{"compound": "Pt₃Au", "space_group": "Pm3̄m, cubic", "method": "GGA-PBEsol", "V/N [A^3/atom]": 15.5}
{"compound": "cubic perovskite calcium hafnate", "space_group": "Pm3̄m, cubic", "system": "at 12 GPa", "method": "PET-OMat-S+D3(BJ) (machine-learned potential)", "V/N [A^3/atom]": 12.8}
{"compound": "Zr2AgC", "space_group": "P63/mmc", "system": "+0.5% biaxial strain in the (0001) plane", "method": "PET-OMat-S (machine-learned potential)", "V/N [A^3/atom]": 17.5}
{"compound": "B₄N₃P", "space_group": "Pmm2, orthorhombic", "method": "GGA-PBEsol", "V/N [A^3/atom]": 7.2}
{"compound": "hexagonal Ni2In", "space_group": "P63/mmc", "method": "GGA-PBEsol", "V/N [A^3/atom]": 13.5, "experiment": "volume = 13.56 Å³/atom (diffraction)"}
{"compound": "SnGe3Br8", "space_group": "P-6m2", "system": "-1.5% biaxial strain in the (0001) plane", "method": "rev-vdW-DF2", "V/N [A^3/atom]": 31.9}
{"compound": "Ti₃W₃Ir₂", "space_group": "Pmm2, orthorhombic", "system": "+1.2% (001) biaxial strain", "method": "GGA-PBEsol", "V/N [A^3/atom]": 15.4}
{"compound": "FeCo2Ni", "space_group": "Pmmm", "method": "PET-OMat-S (machine-learned potential)", "V/N [A^3/atom]": 11.0}
{"compound": "PtNiSi", "space_group": "F4̄3m, cubic", "method": "MACE-MPA-0 (machine-learned potential)", "V/N [A^3/atom]": 14.8}
{"compound": "Mo₄GaSe₈", "space_group": "F4̄3m, cubic", "system": "+1.2% (110) biaxial strain", "method": "MACE-MPA-0 (machine-learned potential)", "V/N [A^3/atom]": 21.3, "experiment": "unstrained Mo4GaSe8 (F-43m): volume = 20.20 Å³/atom (65 K, diffraction)"}
{"compound": "cuprite copper(I) oxide", "system": "at 9 GPa", "method": "PET-OMAD-S (machine-learned potential)", "V/N [A^3/atom]": 11.8, "experiment": "Cu2O (Pn-3m) at ambient pressure: volume = 12.96 Å³/atom (diffraction)"}
{"compound": "Ni₂Cu₅", "space_group": "C2/m, monoclinic", "method": "GGA-PBE", "V/N [A^3/atom]": 11.7}
{"compound": "In4PAs2Sb", "space_group": "R3m", "method": "GGA-PBEsol", "V/N [A^3/atom]": 29.1}
{"compound": "KIO3", "space_group": "P1", "method": "r²SCAN", "V/N [A^3/atom]": 17.6, "experiment": "volume = 17.76 Å³/atom (diffraction)"}
{"compound": "BaPbTi₂O₆", "space_group": "P4/mmm, tetragonal", "method": "r²SCAN", "V/N [A^3/atom]": 12.5}
{"compound": "MnP-type nickel monosilicide", "space_group": "Pnma, orthorhombic", "system": "at 10 GPa", "method": "PET-OMAD-S (machine-learned potential)", "V/N [A^3/atom]": 11.2, "experiment": "NiSi (Pnma) at ambient pressure: volume = 12.09 Å³/atom (diffraction)"}
{"compound": "SnGe2O6", "space_group": "C222", "method": "GGA-PBEsol", "V/N [A^3/atom]": 18.3}
{"compound": "SnGe₃", "space_group": "P6₃mc, hexagonal", "system": "+0.5% (0001) biaxial strain", "method": "r²SCAN", "V/N [A^3/atom]": 26.0}
{"compound": "Rb₂Ge₂Cl₃Br₃", "space_group": "P4̄m2, tetragonal", "method": "GGA-PBEsol", "V/N [A^3/atom]": 30.0}
{"compound": "LuMn₅Sn", "space_group": "Pnma, orthorhombic", "method": "GGA-PBE", "V/N [A^3/atom]": 15.1}
{"compound": "Cu₃S₂Se", "space_group": "P6̄m2, hexagonal", "system": "-3% (0001) biaxial strain", "method": "GGA-PBEsol", "V/N [A^3/atom]": 16.5}
{"compound": "WMoAsP", "space_group": "Pmm2", "system": "+1.5% uniaxial strain along [010]", "method": "GGA-PBE", "V/N [A^3/atom]": 15.5}
{"compound": "Mg₂ZnO₃", "space_group": "P3̄m1, trigonal", "system": "-1.2% (0001) biaxial strain", "method": "DFT-LDA", "V/N [A^3/atom]": 9.2}
{"compound": "Ga₃AlAs₄", "space_group": "Cm, monoclinic", "system": "-1.5% (010) biaxial strain", "method": "MACE-MPA-0 (machine-learned potential)", "V/N [A^3/atom]": 23.3}
{"compound": "AgCu5Al2", "space_group": "R-3m", "method": "BLYP", "V/N [A^3/atom]": 14.1}
{"compound": "Ni", "space_group": "Fm-3m", "method": "EAM (force field)", "V/N [A^3/atom]": 10.9, "experiment": "volume = 10.94 Å³/atom (diffraction)"}
{"compound": "rock-salt TiN", "space_group": "Fm-3m", "system": "-1.5% uniaxial strain along [001]", "method": "GFN1-xTB (tight binding)", "V/N [A^3/atom]": 9.1, "experiment": "unstrained TiN (Fm-3m): volume = 9.51 Å³/atom (diffraction)"}
{"compound": "wurtzite cadmium selenide", "method": "PBEsol+D3", "V/N [A^3/atom]": 27.1, "experiment": "volume = 28.05 Å³/atom (diffraction)"}
{"compound": "Sr2HfGeO6", "space_group": "Fm-3m", "method": "MACE-MPA-0 (machine-learned potential)", "V/N [A^3/atom]": 12.6}
{"compound": "Zn2NCl", "space_group": "R3m", "system": "+2% biaxial strain in the (0001) plane", "method": "PBE+D3", "V/N [A^3/atom]": 17.4}
{"compound": "CuSnO2", "space_group": "P4mm", "method": "PBE+D3(BJ)", "V/N [A^3/atom]": 15.1}
{"compound": "CdZnTe₂", "space_group": "P3m1, trigonal", "method": "PET-OMAD-S (machine-learned potential)", "V/N [A^3/atom]": 31.1}